Computed values

According to r²SCAN, Ca4Ir7Sb6 in Im-3m, #229 has an unscreened plasma frequency of 2.0 eV, a square root of the mean-square Fermi velocity of 0.26 ×10⁶ m/s, a spin-summed density of states at the Fermi energy of 0.46 per eV per atom, an electron-phonon coupling parameter λep of 0.39, an electron–phonon transport coupling constant λtr of 0.38 and a median phonon energy weighted by α_tr²F(ω)/ω of 12 meV. According to r²SCAN, CaCdPd in Pnma, #62 has an unscreened plasma frequency of 4.8 eV, a square root of the mean-square Fermi velocity of 0.69 ×10⁶ m/s, a spin-summed density of states at the Fermi energy of 0.41 per eV per atom, an electron-phonon coupling parameter λep of 0.21, an electron–phonon transport coupling constant λtr of 0.21 and a median phonon energy weighted by α_tr²F(ω)/ω of 11 meV. According to PBEsol, Ge3Pu in Pm-3m, #221 has a spin-resolved plasma frequency ωp (each spin) of 1.8 eV, a DOS at EF per spin channel of 0.86 per eV per atom, a λe-ph (spin-up and spin-down carriers, each) of 0.26 and a transport e-ph coupling strength for each spin direction of 0.44. According to r²SCAN, Ta3AlC2 in P63/mmc has a plasma frequency along the a axis of 1.8 eV and a c-axis plasma frequency of 1.5 eV. At the r²SCAN level, SrMgIn3 in I-4m2 shows an unscreened plasma frequency of 4.3 eV, a square root of the mean-square Fermi velocity of 0.92 ×10⁶ m/s, a spin-summed density of states at the Fermi energy of 0.23 per eV per atom, an electron-phonon coupling parameter λep of 0.30, an electron–phonon transport coupling constant λtr of 0.30 and a median phonon energy weighted by α_tr²F(ω)/ω of 7.2 meV. At the r²SCAN level, YbNiAl in P-62m shows an unscreened plasma frequency of 3.1 eV, a square root of the mean-square Fermi velocity of 0.23 ×10⁶ m/s, an electron–phonon coupling-weighted log-average phonon energy ħω_log of 15 meV, a coupling-weighted RMS phonon energy of 18 meV, an Eliashberg function moment 2∫ω α²F(ω) dω of 120 meV² and a λ-weighted median phonon energy of 16 meV. According to r²SCAN, LaP2Ru2 in I4/mmm, #139 has a plasma frequency along the a axis of 3.9 eV and a c-axis plasma frequency of 5.2 eV. According to PBEsol + SOC, HfRh4Zn2Al in P4/mmm has an unscreened plasma frequency of 3.9 eV, a square root of the mean-square Fermi velocity of 0.57 ×10⁶ m/s, an electron–phonon coupling-weighted log-average phonon energy ħω_log of 17 meV, a coupling-weighted RMS phonon energy of 20 meV, an Eliashberg function moment 2∫ω α²F(ω) dω of 44 meV² and a λ-weighted median phonon energy of 17 meV. According to r²SCAN, LaGe (lanthanum monogermanide) in Cmcm, #63 has an unscreened plasma frequency of 3.0 eV, a square root of the mean-square Fermi velocity of 0.38 ×10⁶ m/s, a spin-summed density of states at the Fermi energy of 0.62 per eV per atom, an electron-phonon coupling parameter λep of 0.48, an electron–phonon transport coupling constant λtr of 0.50 and a median phonon energy weighted by α_tr²F(ω)/ω of 13 meV. At the r²SCAN level, AuIrSn2 in P-3m1, #164 shows an unscreened plasma frequency of 6.5 eV, a square root of the mean-square Fermi velocity of 0.95 ×10⁶ m/s, a spin-summed density of states at the Fermi energy of 0.38 per eV per atom, an electron-phonon coupling parameter λep of 0.49, an electron–phonon transport coupling constant λtr of 0.48 and a median phonon energy weighted by α_tr²F(ω)/ω of 8.0 meV. At the r²SCAN level, PtSi in Cmcm shows a plasma frequency along the a axis of 4.0 eV, a ħω_p,b of 3.7 eV and a c-axis plasma frequency of 4.9 eV. As measured, PtSi (Pnma) has a plasma energy of 3.69 eV (film, IR ellipsometry). At the r²SCAN level, Ge5Te6 in R-3m, #166 shows an unscreened plasma frequency of 3.1 eV, a square root of the mean-square Fermi velocity of 0.41 ×10⁶ m/s, a spin-summed density of states at the Fermi energy of 0.62 per eV per atom, an electron-phonon coupling parameter λep of 0.89, an electron–phonon transport coupling constant λtr of 0.89 and a median phonon energy weighted by α_tr²F(ω)/ω of 8.7 meV. At the PBEsol + SOC level, Hf2S in P-3m1 shows a plasma frequency along the a axis of 2.7 eV and a c-axis plasma frequency of 4.1 eV. At the r²SCAN level, AlHfPt in P-62m, #189 shows an unscreened plasma frequency of 3.5 eV, a square root of the mean-square Fermi velocity of 0.34 ×10⁶ m/s, an electron–phonon coupling-weighted log-average phonon energy ħω_log of 12 meV, a coupling-weighted RMS phonon energy of 16 meV, an Eliashberg function moment 2∫ω α²F(ω) dω of 180 meV² and a λ-weighted median phonon energy of 12 meV. According to r²SCAN, N3Ti4 in Cmmm, #65 has a plasma frequency along the a axis of 4.3 eV, a ħω_p,b of 3.6 eV and a c-axis plasma frequency of 4.3 eV. At the PBEsol + SOC level, Au2Mg3Pt in P4/mmm, #123 shows a plasma frequency along the a axis of 7.4 eV and a c-axis plasma frequency of 6.6 eV. According to r²SCAN, As2Rh4Sr in P42/mnm, #136 has an unscreened plasma frequency of 3.9 eV, a square root of the mean-square Fermi velocity of 0.43 ×10⁶ m/s, a spin-summed density of states at the Fermi energy of 0.52 per eV per atom, an electron-phonon coupling parameter λep of 0.34, an electron–phonon transport coupling constant λtr of 0.32 and a median phonon energy weighted by α_tr²F(ω)/ω of 16 meV. According to r²SCAN, Al2Si2Sr3 in Immm, #71 has an unscreened plasma frequency of 2.3 eV, a square root of the mean-square Fermi velocity of 0.47 ×10⁶ m/s, a spin-summed density of states at the Fermi energy of 0.26 per eV per atom, an electron-phonon coupling parameter λep of 0.26, an electron–phonon transport coupling constant λtr of 0.27 and a median phonon energy weighted by α_tr²F(ω)/ω of 20 meV. At the r²SCAN level, antiperovskite CInTi3 in Pm-3m, #221 shows an unscreened plasma frequency of 2.9 eV, a square root of the mean-square Fermi velocity of 0.28 ×10⁶ m/s, a spin-summed density of states at the Fermi energy of 0.62 per eV per atom, an electron-phonon coupling parameter λep of 0.29, an electron–phonon transport coupling constant λtr of 0.33 and a median phonon energy weighted by α_tr²F(ω)/ω of 24 meV. According to r²SCAN, InRh2Zr in I4/mmm, #139 has an unscreened plasma frequency of 4.5 eV, a square root of the mean-square Fermi velocity of 0.67 ×10⁶ m/s, an electron–phonon coupling-weighted log-average phonon energy ħω_log of 14 meV, a coupling-weighted RMS phonon energy of 16 meV, an Eliashberg function moment 2∫ω α²F(ω) dω of 57 meV² and a λ-weighted median phonon energy of 15 meV. According to r²SCAN, ZrTiN in Pmmn has an unscreened plasma frequency of 3.9 eV, a square root of the mean-square Fermi velocity of 0.38 ×10⁶ m/s, a spin-summed density of states at the Fermi energy of 0.59 per eV per atom, an electron-phonon coupling parameter λep of 0.58, an electron–phonon transport coupling constant λtr of 0.60 and a median phonon energy weighted by α_tr²F(ω)/ω of 20 meV. According to r²SCAN, RhSr4 in Cmce, #64 has an unscreened plasma frequency of 2.6 eV, a square root of the mean-square Fermi velocity of 0.41 ×10⁶ m/s, a spin-summed density of states at the Fermi energy of 0.68 per eV per atom, an electron-phonon coupling parameter λep of 0.12, an electron–phonon transport coupling constant λtr of 0.12 and a median phonon energy weighted by α_tr²F(ω)/ω of 8.4 meV. At the r²SCAN level, InTe (indium monotelluride) in Fm-3m, #225 shows an unscreened plasma frequency of 6.6 eV, a square root of the mean-square Fermi velocity of 1.08 ×10⁶ m/s, a spin-summed density of states at the Fermi energy of 0.44 per eV per atom, an electron-phonon coupling parameter λep of 0.79, an electron–phonon transport coupling constant λtr of 0.91 and a median phonon energy weighted by α_tr²F(ω)/ω of 9.2 meV. Experimentally, it has an electron–phonon coupling constant of 0.63 (cubic rocksalt, by McMillan's formula, specific heat with McMillan formula). According to r²SCAN, B2LaRh3 in P6/mmm, #191 has an unscreened plasma frequency of 5.2 eV, a square root of the mean-square Fermi velocity of 0.53 ×10⁶ m/s, an electron–phonon coupling-weighted log-average phonon energy ħω_log of 15 meV, a coupling-weighted RMS phonon energy of 25 meV, an Eliashberg function moment 2∫ω α²F(ω) dω of 530 meV² and a λ-weighted median phonon energy of 12 meV. According to r²SCAN, Au4CaCd2 in I4/mmm, #139 has a plasma frequency along the a axis of 5.7 eV and a c-axis plasma frequency of 5.4 eV. At the r²SCAN level, PrZn5 in P6/mmm, #191 shows an unscreened plasma frequency of 4.5 eV, a square root of the mean-square Fermi velocity of 0.64 ×10⁶ m/s, an electron–phonon coupling-weighted log-average phonon energy ħω_log of 10 meV, a coupling-weighted RMS phonon energy of 13 meV, an Eliashberg function moment 2∫ω α²F(ω) dω of 88 meV² and a λ-weighted median phonon energy of 11 meV. According to r²SCAN, Nb5Ni4P4 in I4/m, #87 has an unscreened plasma frequency of 2.4 eV, a square root of the mean-square Fermi velocity of 0.27 ×10⁶ m/s, a spin-summed density of states at the Fermi energy of 0.41 per eV per atom, an electron-phonon coupling parameter λep of 0.28, an electron–phonon transport coupling constant λtr of 0.29 and a median phonon energy weighted by α_tr²F(ω)/ω of 22 meV. At the r²SCAN level, LaZn3Ge in Cmcm shows an unscreened plasma frequency of 4.6 eV, a square root of the mean-square Fermi velocity of 0.73 ×10⁶ m/s, a spin-summed density of states at the Fermi energy of 0.29 per eV per atom, an electron-phonon coupling parameter λep of 0.38, an electron–phonon transport coupling constant λtr of 0.38 and a median phonon energy weighted by α_tr²F(ω)/ω of 12 meV. According to r²SCAN, LaMg4Ga3 in P4/mmm has an unscreened plasma frequency of 4.4 eV, a square root of the mean-square Fermi velocity of 0.73 ×10⁶ m/s, an electron–phonon coupling-weighted log-average phonon energy ħω_log of 15 meV, a coupling-weighted RMS phonon energy of 20 meV, an Eliashberg function moment 2∫ω α²F(ω) dω of 99 meV² and a λ-weighted median phonon energy of 13 meV. According to r²SCAN, Ba4Nb3O10 in I4/mmm, #139 has a plasma frequency along the a axis of 4.1 eV and a c-axis plasma frequency of 1.5 eV. According to PBEsol + SOC, PPt5Zn in P4/mmm, #123 has an unscreened plasma frequency of 3.7 eV, a square root of the mean-square Fermi velocity of 0.40 ×10⁶ m/s, a spin-summed density of states at the Fermi energy of 0.48 per eV per atom, an electron-phonon coupling parameter λep of 0.32, an electron–phonon transport coupling constant λtr of 0.33 and a median phonon energy weighted by α_tr²F(ω)/ω of 11 meV. At the r²SCAN level, CaPt5 in P6/mmm shows an unscreened plasma frequency of 5.1 eV, a square root of the mean-square Fermi velocity of 0.60 ×10⁶ m/s, an electron–phonon coupling-weighted log-average phonon energy ħω_log of 9.7 meV, a coupling-weighted RMS phonon energy of 12 meV, an Eliashberg function moment 2∫ω α²F(ω) dω of 53 meV² and a λ-weighted median phonon energy of 9.6 meV.